Simulation summary

According to PBEsol, CuCdP (P6_3/mmc) has a (ρλ)_c of 17.21 10⁻¹⁶ Ω m².
According to PBE+D3(BJ), NaCl (table salt) has an atomic volume of 22.1 Å^3/atom. Measurements on NaCl (Fm-3m) find a volume of 22.43 Å³/atom (diffraction).
At the PET-OMAD-S (machine-learned potential) level, rock-salt YN (Fm-3m) shows a polycrystalline longitudinal sound velocity of 7.301 km s⁻¹, a polycrystalline shear wave velocity of 4.505 km s⁻¹ and a Debye temperature from elastic constants of 609.5 K.
According to PBEsol, CdTl2Ca3 (P-3m1) has an atomic volume of 27.4 Å^3/atom.
At the PBEsol level, ZnO (zinc(II) oxide) (+1.6% biaxial strain parallel to (0001), zero out-of-plane strain) shows an average nearest-neighbor distance ⟨d_NN⟩ of 1.995 Å, a minimum first-shell distance around O of 1.995 Å and a distance from O to its farthest first-shell neighbor of 2.001 Å.
At the PBE+D4 level, LiMg2Ag3 (P-3m1) shows a formation energy per atom of -0.16 eV/atom.
At the PET-OMAD-S (machine-learned potential) level, AlCaSiH (P3m1) shows an atomic volume of 16.7 Å^3/atom.
At the PBEsol level, HfSiC2 (P-4m2) (+1.5% biaxial strain in the (001) plane, other dimensions held) shows an energy relative to the unstrained structure of 6.648 meV/atom and an average in-plane stress (tensile positive) of 5.472 GPa.
At the PBE+SOC level, AlSb (aluminum antimonide) (+4.5% biaxial strain parallel to (001), zero out-of-plane strain) shows an energy relative to the unstrained structure of 38.28 meV/atom and an average in-plane stress (tensile positive) of 4.112 GPa.
According to PBEsol, ordered In0.5Al0.5N (R3m) (biaxially strained by -0.5% in the (0001) plane) has an a-axis length of 3.282 Å, a c of 16.42 Å, a density ρ of 5.526 g/cm3, an average nearest-neighbor distance ⟨d_NN⟩ of 1.947 Å, a minimum first-shell distance around Al of 1.861 Å and a distance from Al to its farthest first-shell neighbor of 1.975 Å.
According to LDA, InAg2Au (P-3m1) (remark: doubtful) has a DOS within ~0.2 eV of E_F of 0.338 states/eV per atom and an average Fermi velocity of 8.866 10⁵ m/s.
According to r2SCAN, LaTe (lanthanum monotelluride) (Fm-3m) (fixed InTe cell) has a bulk resistivity at room temperature of 18.8 uOhm cm. As measured, unstrained LaTe (NaCl type, Fm-3m) has a resistivity of 50 μΩ cm.